1. ferroelectric NaNO2: vdW-DF-cx atomic volume 14 A^3/atom; vs expt.: volume 13.92 Å³/atom (diffraction)
2. olivine-type Tm2ZnS4: vdW-DF2 a-axis length 13.628 Å, lattice constant b 7.922 Å, lattice parameter c 6.431 Å; vs expt.: a = 13.308, b = 7.769, c = 6.285 Å (diffraction, on the paper's own axes)
3. PtSe2 in P-3m1: r2SCAN+D4 computed E_gap 0.0 eV; vs expt.: PtSe2 (1T, P-3m1): band gap 0.62 eV (film, bilayer, scanning tunneling spectroscopy)
4. calcite-type CdCO3: optB86b-vdW a-axis length 4.974 Å, lattice parameter c 16.186 Å; vs expt.: a = 4.92, c = 16.296 Å (X-ray powder diffraction)
5. cubic Laves phase LuIr2: OFR2 a-axis length 7.435 Å; vs expt.: a = 7.443 Å (diffraction)
6. BaY2CuO5 in Pnma, #62: PBE+D3 ε∞ 6.31
7. AgSbO3 in Fd-3m, #227, on the r2SCAN structure: HSE06 computed E_gap 2.1 eV; vs expt.: optical gap 2.3 eV (at room temperature, by spectroscopic ellipsometry, on a polished pressed pellet)
8. CsCl-type TiRu: BEEF-vdW, with its ensemble's spread heat of formation -0.8 eV per atom; vs expt.: formation enthalpy -154 kJ/mol (by calorimetry)
9. half-Heusler YPtSb: LAK heat of formation -1.3 eV per atom
10. rock-salt AgBr in Fm-3m: optB88-vdW zone-center transverse-optic mode frequency ωTO 83.4 1/cm; vs expt.: zone-centre TO phonon 79.6 cm⁻¹ (single crystal, 298 K)
11. cubic BaZrO3 in Pm-3m: MS2 (remark: without LO-TO splitting) ω_max(Γ) 495 1/cm; vs expt.: highest zone-centre phonon 516 cm⁻¹ (cubic perovskite, single crystal, infrared reflectivity with Kramers-Kronig analysis)
12. Fe2P-type Pd2Ge: BEEF-vdW net spin moment 0.0 μ_B/atom